Calculated properties

According to GGA-PBE, the (100) facet of ordered Sn0.5Si0.5O2 (P-421m) (thickness t = 4.5 Å) has a calculated band-gap energy of 2.57 eV.
At the LDA level, a (110) film of NbRh (about 8 Å thick, with Co for the outermost Rh) shows a calculated band-gap energy of 0.00 eV.
At the PBE+SOC level, IrRu (P4/mmm) shows a calculated band-gap energy of 0.00 eV.
According to HSE06@PBE, SnMg4GeSi2N8 (P1) has a calculated band-gap energy of 3.94 eV.
At the GGA-PBE level, AlGaIn2P4 (P3m1) shows a calculated band-gap energy of 0.68 eV. When Al0.25Ga0.25In0.5P (alloy, F-43m) is measured, the band gap is 2.25 eV (disordered alloy, at direct-indirect crossover composition).
At the HSE level, the (100) surface of Y2Sc2InN5 (C2/m) (9.6 Å film) shows a calculated band-gap energy of 0.18 eV.
According to GGA-PBE, the (111) facet of cubic barium chloride (Fm-3m) (thickness t = 17.1 Å) has a calculated band-gap energy of 5.34 eV.
At the r²SCAN level, the (11-20) facet of AlGa2BAs4 (P3m1) (thickness t = 5.8 Å) shows a calculated band-gap energy of 0.42 eV.
According to r²SCAN, TiZrSi2O8 (P1) has a calculated band-gap energy of 4.85 eV.
According to HSE06@PBE, the (10-10) facet of wurtzite gallium nitride (P63mc) (thickness t = 5.6 Å) has a calculated band-gap energy of 2.95 eV. Experimentally, bulk GaN (2H, P63mc) has a band gap of 3.4 eV.
According to PBE+D3(BJ), titanium(III) oxychloride (Pmmn) has a calculated band-gap energy of 0.00 eV. In the lab, it shows a band gap of 1.8 eV.
According to GGA-PBE, Ga3In5P4Sb4 (Pm) has a calculated band-gap energy of 0.00 eV.
At the B3LYP level, Ge2N2O (Imm2) shows a calculated band-gap energy of 4.20 eV.
At the HSE06@PBE level, a nanosheet of ordered W0.5Mo0.5Se2 (Pmmn) (1 layer thick) shows a calculated band-gap energy of 2.05 eV. In the lab, W0.5Mo0.5Se2 (monolayer, P63/mmc) shows an optical gap of 1.57 eV (monolayer, 300 K, photoluminescence).
At the HSE06@PBE level, a nanosheet of ordered SnS0.5Se1.5 (Pc) (1 layer thick) shows a calculated band-gap energy of 1.62 eV.
At the HSE level, a nanosheet of Pt3SSe5 (P31m) (1 layer thick) shows a calculated band-gap energy of 2.10 eV.